Calculated properties

Compound  Symmetry  System  Theory  Remark  Result  lab value
Ta4AlC3  P63/mmc  W substituting for Ta (3-fold site), 12.5% W  HSE12  -  density of states within about 0.4 eV of the Fermi energy 0.264 states/eV per atom  -
Al15Ti16Ge  I4/mmm  -  AM05  -  density of states within about 0.4 eV of the Fermi energy 0.880 states/eV per atom  -
Mo3TiS6Se2  Pmm2  -  r²SCAN  -  density of states within about 0.4 eV of the Fermi energy 0.335 states/eV per atom  -
Pt2Sr2Sb3As  Amm2  -  BEEF-vdW  -  density of states within about 0.4 eV of the Fermi energy 0.373 states/eV per atom  -
Cu2Sb-type manganese aluminum germanide  P4/nmm  -  AM05  -  density of states within about 0.4 eV of the Fermi energy 0.527 states/eV per atom; spin polarization near E_F -14.89 %; highest spin magnetic moment among all atomic sites 2.129 μB  ordered moment 1.4 μB (powder, for Mn, neutron diffraction)
Ag7Cu2  P-31m  -  r²SCAN  -  density of states within about 0.4 eV of the Fermi energy 0.246 states/eV per atom  -
Cr2B  I4/mcm  -  MN12-SX  -  density of states within about 0.4 eV of the Fermi energy 0.381 states/eV per atom  -
Hf4TiV2N7  R3m  -  SCAN+rVV10  not the ground state; doubtful  density of states within about 0.4 eV of the Fermi energy 0.465 states/eV per atom  -